Simulation summary

LDA predicts that ZrSnPt3Se10 (space group #156) (P = 3 GPa) has a calculated bandgap energy of 0.0 eV.
LAK gives Y2CN2O2 (space group P63/mmc) (+0.75% uniaxial strain along [0001]) a calculated bandgap energy of 4.2 eV.
r2SCAN gives WVGe (space group #129) a calculated bandgap energy of 0.0 eV.
evGW@r2SCAN predicts that Pb6S5Te (space group #12) has a calculated bandgap energy of 0.8 eV.
HISS predicts that B11 TiAg (space group #129) (under uniaxial strain of +2.4% in the [110] direction, other dimensions fixed) has a calculated bandgap energy of 0.0 eV.
evGW0@r2SCAN gives AlSb (space group F-43m) (+0.75% shear strain between [110] and [001]) a calculated bandgap energy of 2.0 eV. As measured, unstrained AlSb (zincblende, F-43m) has a band gap of 1.6 eV (0 K).
HSE06 predicts that W3S8O (space group #65) (P = 4 GPa) has a calculated bandgap energy of 0.0 eV.
SCAN predicts that Nb2CSb (space group #194) (same cell size and shape as Hf2CSb) has a calculated bandgap energy of 0.0 eV.
LDA predicts that V4Au3 (space group #191) has a calculated bandgap energy of 0.0 eV.
optB86b-vdW predicts that Y4Hf3ZrBi4 (space group #12) has a calculated bandgap energy of 0.0 eV.
HSE06 predicts that Ga4AlAs3Sb2 (space group R3m) (-1.2% biaxial strain in the (10-10) plane) has a calculated bandgap energy of 0.4 eV.
optB86b-vdW predicts that Nb2Ni3RhAl6 (space group I4mm) has a calculated bandgap energy of 0.0 eV.
HSE06 predicts that W2CuRh (space group #25) has a calculated bandgap energy of 0.0 eV.
MVS predicts that KNaLiVTe4 (space group #82) has a calculated bandgap energy of 0.7 eV.
HSE06 gives alpha-Ge3N4 (-2.4% axial strain in the [11-20] direction) a calculated bandgap energy of 4.0 eV.
r2SCAN+SOC gives MgSc2Ir (space group #225) a calculated bandgap energy of 0.0 eV.
HISS predicts that Ge4SSe2Te (space group #65) has a calculated bandgap energy of 0.2 eV.
PBEsol gives Ga3AlNSb2As (space group Pm) a calculated bandgap energy of 0.0 eV.
HSE06 gives Hf3Ti2In (space group #65) (P = 1.5 GPa) a calculated bandgap energy of 0.0 eV.
PBEsol+U gives Zn2GaNO2 (space group Cmc21) a calculated bandgap energy of 1.8 eV.
optB88-vdW gives Cu3VS4 (space group #215) a calculated bandgap energy of 0.0 eV. Measurements on it find a band gap of 1.3 eV (infrared absorption edge).
HSE06 gives BaHfN2 (space group P4/nmm) a calculated bandgap energy of 2.3 eV. Experimentally, it has a band gap of 2.17 eV (polycrystal, optical absorption edge).
LDA gives TlBr2I (space group P63/mmc) a calculated bandgap energy of 1.3 eV.
HISS+SOC predicts that RbScIn2I6 (space group R3) has a calculated bandgap energy of 2.8 eV.
HSE06 predicts that Zr2RuRh (space group #225) has a calculated bandgap energy of 0.0 eV.
DD-RSH-CAM gives In2S3 (space group R-3c) a calculated bandgap energy of 1.6 eV. Experimentally, In2S3 (β, I41/amd) has a band gap of 2.0 eV (direct).
DSH+SOC predicts that Sr2GaSbO6 (space group I4/m) has a calculated bandgap energy of 4.6 eV. In the lab, it shows a band gap of 3.52 eV (powder, 295 K, diffuse reflectance).
r2SCAN+D3(BJ) gives HfZrTiTe6 (space group #156) a calculated bandgap energy of 0.0 eV.
TM predicts that GaAlNP (space group #160) (+1% (0001) biaxial strain, out-of-plane dimension fixed) has a calculated bandgap energy of 0.0 eV.
HISS predicts that ordered In0.6Ga0.4N (space group #160) has a calculated bandgap energy of 1.7 eV.
HSE12s predicts that Na2TlPSe4 (space group #121) (P = 2 GPa) has a calculated bandgap energy of 2.7 eV.
RS-DDH predicts that YLuNb2O8 (space group #5) has a calculated bandgap energy of 5.8 eV.